Computed values

Al2TeSe (R3m), sheet, 2 layers
functional: HSE06@PBE
calculated energy band gap: 1.98 eV

Si<sub>6</sub>C<sub>5</sub>Ge (P31m, #157)
functional: GGA-PBE
calculated widest gap in the density of states around E<sub>F</sub>: 1.532 eV
calculated HOMO-LUMO energy gap ΔE<sub>HL</sub>: 1.532 eV

LaRhGe<sub>3</sub> (I4mm, #107)
functional: optB88-vdW
density of states within about 0.2 eV of the Fermi energy: 0.338 states/eV per atom

AlIr (11-20) (R-3m, #166), t<sub>film</sub> = 5.6 Å
functional: LDA
calculated energy band gap: 0.00 eV

chalcopyrite CuGaSe<sub>2</sub> (110), t<sub>film</sub> = 5.9 Å
functional: PW91
remark: doubtful: it includes the strain energy of another functional's geometry
surface energy per unit area: 0.35 J m-2

tetragonal PbTiO<sub>3</sub>
functional: r²SCAN
V/N: 12.9 Å³/atom
measured: volume = 12.68 Å³/atom (298 K, diffraction)

ilmenite-type LiNbO<sub>3</sub>, neutral Nb on the Li site (Nb<sub>Li</sub>), 40 atoms/cell
functional: GGA-PBE
remark: doubtful
maximum atom-resolved spin moment: 0.737 Bohr magnetons

rock-salt ScSb (Fm-3m), (001) surface, 5.9 Å film
functional: WC
remark: doubtful
density of states within about 0.2 eV of the Fermi energy: 0.147 states/eV per atom